crystal  space group  case  theory  remark  calculated E_gap [eV]  measured
tetragonal thallium indium ditelluride  I4/mcm  -  DD-RSH-CAM with spin-orbit coupling  -  0.84  band gap = 0.86 eV (indirect)
YInS₂  R3̄m  -  HSEsol  -  1.39  -
Na₂Mn₂As₂O₇(AsO₄)  C2  -  r2SCAN+U  -  0.00  -
Li₆SrON₂  R3m  -  DD-r2SCANH with spin-orbit coupling  -  3.54  -
Bi2OCl2F2  C2/m  -  HSE06  -  4.13  -
Li₆Zn₃P₄S₁₆  P1  -  HSE06  -  3.75  -
marcasite-type osmium ditelluride  -  -  r²SCAN  -  0.75  -
RbZr₃I₆  P1̄  -  r2SCAN+D3  -  0.30  -
CaCl2  Fm-3m  -  r2SCAN+rVV10  -  5.28  CaCl2 (Pnnm): band gap = 10.5 eV (single crystal, XPS and quantum yield)
PrIrSi  P213  -  PBE  4f levels left out  0.00  -
Y₃NiIr₂Sn₃  P6̄2m  treated as non-magnetic  r²SCAN  -  0.00  -
RbLu3Au2O6  R-3m  -  HSE06  -  3.60  -
BaCuGaH6  P3m1  -  HSE06  -  1.58  -
Li₅ZnSnSb  R3m  -  HSE06  -  0.25  -
GdScS₃  Pnma  -  r²SCAN  -  2.09  band gap = 2.1 eV (optical band gap)
RbSbO₃  R3̄  -  HSE06  -  4.26  -
gamma′-NbCo₃  -  treated as non-magnetic  r²SCAN  -  0.00  -
Ba3Er4O9  R3  -  PBE  4f levels left out  3.64  -
CoTiO2(OH)3  P1  -  r2SCAN+rVV10  -  2.06  -
NiFe₂Se₃  Pmmn  -  PBEsol  -  0.00  -
Cs₃PbF₅  Pm  -  HSE06  -  5.29  -
AgVF₈  P1̄  -  r2SCAN+U  -  1.15  -
RbCdP  P63/mmc  -  HSEsol  -  0.93  -
Rb2O2  P63/mmc  -  HSE06  -  4.03  -
Zr₂Ni₂In  P4/mbm  -  r²SCAN  -  0.00  -
BPO₄ (boron phosphate)  Pc  -  HSE06  -  9.17  -
CuFeCl₆  P2/m  -  r2SCAN+rVV10  -  0.43  -
Cs2Mn7As4Te2  Fmm2  -  r2SCAN+rVV10  -  0.59  -
PrHBr₂  P6₃/mmc  -  PBE  4f levels left out  3.81  -
LuOCl  R-3m  -  HSE06  -  6.12  -
LaMnGa  P-62m  -  r²SCAN  -  0.00  -
Na₃TaTe₄  P4̄3m  -  HSE06  -  2.66  -